Task: estimate the optB88-vdW+U result for tetragonal MnLaPO (P4/nmm, #129) (pressure: 4 GPa).
Answer: largest on-site spin moment 4.116 Bohr magnetons
Measurements on MnLaPO (ZrCuSiAs type tetragonal, P4/nmm) at ambient pressure find an ordered moment of 3.28 μB (powder, for Mn, neutron diffraction).

Q: What does PBE+U give for monoclinic Cs2Sb2Co2O7 (C2/m, #12)?
A: The largest on-site spin moment is 2.930 Bohr magnetons.

Task: estimate the PBE+U result for monoclinic Cr2HfSr3O9 (C2/m, #12).
Answer: largest on-site spin moment 2.090 Bohr magnetons

Q: What does DFT-LDA give for tetragonal GdOBr (P4/nmm, #129) (-3% equibiaxial strain in (001), other strain components zero)?
A: The largest on-site spin moment is 6.870 Bohr magnetons.

Q: What does DFT-LDA give for Ca2FeNbO6 (P4/mmm) (remark: doubtful)?
A: The largest on-site spin moment is 2.058 Bohr magnetons.

Task: estimate the r2SCAN meta-GGA result for orthorhombic PbCo2Sb3O8 (Ama2, #40).
Answer: largest on-site spin moment 2.920 Bohr magnetons

Task: estimate the PBE+D3(BJ) result for rhombohedral NiBr2 (R-3m, #166) (+1.6% isotropic strain within the (0001) plane).
Answer: largest on-site spin moment 1.372 Bohr magnetons, strain energy 3.524 meV atom⁻¹ and mean in-plane stress σ_∥ (positive = tensile) 1.571 GPa
Experiment gives unstrained NiBr2 (R-3m) an ordered moment of 2 μB (for Ni).

Q: What does DFT (PBE) give for Mg4LaFe (P-62m)?
A: The largest on-site spin moment is 2.550 Bohr magnetons.

Q: What does DFT-LDA give for Pb2TiRuO6 (Pmm2) (on the lattice of Ba2TiRuO6) (remark: doubtful)?
A: The largest on-site spin moment is 0.000 Bohr magnetons.

Q: What does DFT (PBE) give for LiNbO3-type FeTiO3?
A: The largest on-site spin moment is 3.429 Bohr magnetons.
In experiments on FeTiO3 (R-3), the ordered moment is 4 μB (for Fe, approximate, neutron diffraction).

Task: estimate the PBE+U result for Cs3NaFe2F8 (C2).
Answer: largest on-site spin moment 3.760 Bohr magnetons

Task: estimate the DFT (PBE) result for tetragonal TiMnCu2S4 (I-42m, #121) (remark: not the ground state).
Answer: largest on-site spin moment 4.218 Bohr magnetons

Q: What does DFT (PBEsol) give for a sheet of VSeTe?
A: The largest on-site spin moment is 1.006 Bohr magnetons.

Q: What does PBE+U give for orthorhombic Cr4CaBaO8 (Cmc21, #36)?
A: The largest on-site spin moment is 2.910 Bohr magnetons.

Q: What does HSE03 give for CoF2 (P42/mnm) (+1.6% biaxial strain in the (001) plane)?
A: The largest on-site spin moment is 2.789 Bohr magnetons.
In the lab, unstrained CoF2 (P42/mnm) shows an ordered moment of 2.57 μB (for Co, at a low temperature).

Q: What does DFT (PBE) give for tetragonal TaVO4 (P-4m2, #115) (remark: doubtful)?
A: The largest on-site spin moment is 1.841 Bohr magnetons.

Q: What does WC+U give for MnSe (R-3m) (on the lattice of MnS)?
A: The largest on-site spin moment is 4.334 Bohr magnetons.

Q: What does PBE+U give for orthorhombic Ni3Ba2KO6 (Fmmm, #69)?
A: The largest on-site spin moment is 1.020 Bohr magnetons.

Q: What does DFT (PBE) give for tetragonal Mn4SeTe3 (P4mm, #99)?
A: The largest on-site spin moment is 3.549 Bohr magnetons.

Q: What does DFT (PBE) give for monoclinic V2TiHfO8 (Pm, #6) (+1.6% isotropic strain within the (010) plane)?
A: The largest on-site spin moment is 1.030 Bohr magnetons.

Task: estimate the r2SCAN meta-GGA result for Li3Cr4O8 (R-3m).
Answer: largest on-site spin moment 2.850 Bohr magnetons

Q: What does PBE+U give for monoclinic Ag3Mn6O13 (C2/m, #12)?
A: The largest on-site spin moment is 3.830 Bohr magnetons.

Task: estimate the rev-vdW-DF2 result for CdPb3Cu2O6 (P4mm) (remark: doubtful).
Answer: largest on-site spin moment 0.113 Bohr magnetons

Task: estimate the DFT (PBEsol) result for a two-dimensional structure of MnPS3 (remark: not the ground state).
Answer: largest on-site spin moment 4.038 Bohr magnetons

Q: What does r2SCAN meta-GGA give for cubic TaFePb2O6 (Fm-3m, #225) (uniaxial ε_[111] = +3%, ε_⊥ = 0) (remark: not the ground state)?
A: The largest on-site spin moment is 3.983 Bohr magnetons, the strain energy is 10.46 meV atom⁻¹ and the σ_uniaxial (tensile > 0) is 8.319 GPa.
Experimentally, unstrained TaFePb2O6 (alloy, R3m) has an ordered moment of 3.08 μB (for Fe, 10 K, neutron powder diffraction).

Q: What does DFT (PBEsol) give for tetragonal FeLiPO4 (I-4, #82) (AFM stacking of FM (110) layers)?
A: The largest on-site spin moment is 3.460 Bohr magnetons and the relative energy vs. the run started from ferromagnetic order is -8.26 meV per Fe atom.
Measurements on FeLiPO4 (olivine, orthorhombic, Pnma) find an ordered moment of 4.09 μB (for Fe, quoted from earlier work).

Q: What does r2SCAN meta-GGA give for orthorhombic Al2NiF9 (Cmcm, #63)?
A: The largest on-site spin moment is 2.210 Bohr magnetons.

Task: estimate the HSEsol result for tetragonal MnKF3 (P4/mmm, #123).
Answer: largest on-site spin moment 4.629 Bohr magnetons
When MnKF3 (Pnma) is measured, the ordered moment is 4.8 μB (for Mn, give or take 0.2, at 10 K, by neutron diffraction, on a powder).

Q: What does DFT (PBE) give for tetragonal MnMg3Te4 (P-4m2, #115) (+0.75% isotropic strain within the (001) plane)?
A: The largest on-site spin moment is 4.175 Bohr magnetons, the strain energy is 0.383 meV atom⁻¹ and the mean in-plane stress σ_∥ (positive = tensile) is 0.261 GPa.

Task: estimate the DFT (PBEsol) result for monoclinic ZnMnCd2S4 (Cm, #8).
Answer: largest on-site spin moment 4.378 Bohr magnetons

Q: What does PBE+U give for orthorhombic VRbOF4 (Pnma, #62)?
A: The largest on-site spin moment is 0.000 Bohr magnetons.

Task: estimate the PBE+U result for ilmenite NiTiO3 (R-3) (+2.4% uniaxial strain along [1-100]).
Answer: largest on-site spin moment 1.746 Bohr magnetons
In experiments on unstrained NiTiO3 (ilmenite, R-3), the ordered moment is 2.25 μB (for Ni).